Calculated properties

formula  space group  case  functional  remark  result  measured
Ba₃FeO₄  R-3c  neutral oxygen-site vacancy (V_O) (next to 1 Fe), 32-atom host supercell  DFT-r2SCAN  -  calculated energy separation between the highest filled and lowest empty states 0.569 eV  -
MnAlTe4  P2/m  sheet, 2 layers  DFT-HSE06  -  max. atomic spin moment ms 3.864 μ_B  -
GaAlAs2  P1  neutral Al vacancy (site 1 of 3), 24-atom cell, from the pure elements  DFT-PBEsol  doubtful  E_f 3.58 eV  -
BiSeI  Pnma  (010) surface, 4.2 Å film  HSE06@PBE  -  electron affinity (EA) 3.80 eV  BiSeI (Pnma): electron affinity = 4.1 eV (film, UPS ionisation energy minus the measured optical gap)
RhRu₂Ta  P4/mmm  neutral antisite rhodium on the ruthenium sublattice (Rh_Ru), 32-atom host supercell  DFT-PBEsol  -  density of electronic states g(E) within roughly 0.4 eV on either side of the Fermi level 0.912 states/eV per atom  -
K₂Rh₂SSe₃  Cm  -  DFT-r2SCAN  -  cell volume per atom 22.4 Å³/atom  -
Mg2Ga  P31m  neutral Mg-on-Ga antisite (site 2 of 2), 54-atom cell, Ga-rich  DFT-HSE06  doubtful: it includes the strain energy of another functional's geometry  E_f 0.98 eV  -
AlGa₂NP₂  P3m1  -  BEEF-vdW  -  formation energy from the elements -0.32 eV/atom  -
BaPd₂SrTe₂  Pc  -  optB88-vdW  doubtful: it includes the strain energy of another functional's geometry  BaPdTe–SrPdTe mixing energy (I41md endmembers as reference) 7.029 meV atom⁻¹  -
delafossite AgInO2  R-3m  Se substituting for Ag, 1 in 16  DFT-r2SCAN  -  calculated largest spacing between adjacent energy levels near the Fermi level 0.294 eV; calculated energy separation between the highest filled and lowest empty states 0.000 eV  AgInO2 (R-3m): optical gap = 2.1 eV (from a Tauc plot, at an unstated temperature, by diffuse reflectance, on a powder)
Ag₄SrZn  P3m1  yttrium at the strontium position (Y_Sr), sublattice concentration 1/9  DFT-HSE06  -  ΔE_sub 0.21 eV  -
delta′-niobium nitride  P6₃/mmc  cobalt at the niobium position (Co_Nb), sublattice concentration 1/24  r²SCAN+rVV10  -  density of electronic states g(E) within roughly 0.4 eV on either side of the Fermi level 0.210 states/eV per atom; spin polarisation in the vicinity of the Fermi level 0.19 %; net spin magnetization integrated over the cell 2.736 μ_B; max. atomic spin moment ms 2.223 μ_B  -
AgTe₆Ti₃  R-3  -  DFT-HSE06  -  calculated band gap 0.00 eV  -
Ir₂Ta  -  (010) film, about 12 Å thick, with rhodium in place of the outermost iridium  DFT-PBEsol  -  density of electronic states g(E) within roughly 0.2 eV on either side of the Fermi level 0.564 states/eV per atom  -
(100)-oriented PtRhScSn surface  I-4m2  4.2 Å thick film  PET-MAD-S 1.6 (machine-learned potential)  -  surface energy γ 1.30 J/m^2  -
Ag₂Al₂SSe₃  C2  -  DFT (LDA)  -  hole effective mass mh* harmonically averaged over directions 0.397 m₀  -
CaGaScZn  -  (110) film, about 7 Å thick, with lanthanum in place of the outermost calcium  vdW-DF-cx  -  density of electronic states g(E) within roughly 0.2 eV on either side of the Fermi level 0.867 states/eV per atom  -
(110)-oriented N₂Se₂Sr₅ surface  C2/m  9.2 Å thick film  DFT-PBEsol  -  surface energy γ 0.58 J/m^2  -
As₃Ga₆In₂Sb₅  Fmm2  neutral native antimony interstitial (Sbᵢ), 32-atom supercell, referenced to the pure elements  SevenNet-0 (machine-learned potential)  -  E_f 2.27 eV  -
(11-20)-oriented dihafnium sulfide surface  P6₃/mmc  8.4 Å thick film  DFT-r2SCAN  -  mean nearest-neighbour distance 2.579 Å; slab thickness d between the centres of the outermost atoms 7.084 Å; smallest interatomic separation 2.547 Å  -
Pt₇Sb  Fm-3m  -  rev-vdW-DF2  -  density of electronic states g(E) within roughly 0.4 eV on either side of the Fermi level 1.018 states/eV per atom  -
H₃Sn₂PCO₃Cl₂  P-1  arsenic at the phosphorus position (As_P), sublattice concentration 1/4  r²SCAN+rVV10  doubtful: it includes the strain energy of another functional's geometry  ΔE_sub 3.49 eV  -
(100)-oriented Ca₂Hf₃O₈ surface  C2/m  10.5 Å thick film  DFT-HSE06  doubtful: it includes the strain energy of another functional's geometry  surface energy γ 0.77 J/m^2  -
AuCaPd  C2/m  neutral antisite gold on the calcium sublattice (Au_Ca), 36-atom supercell, referenced to the pure elements  DFT-PBEsol  -  E_f 1.21 eV  -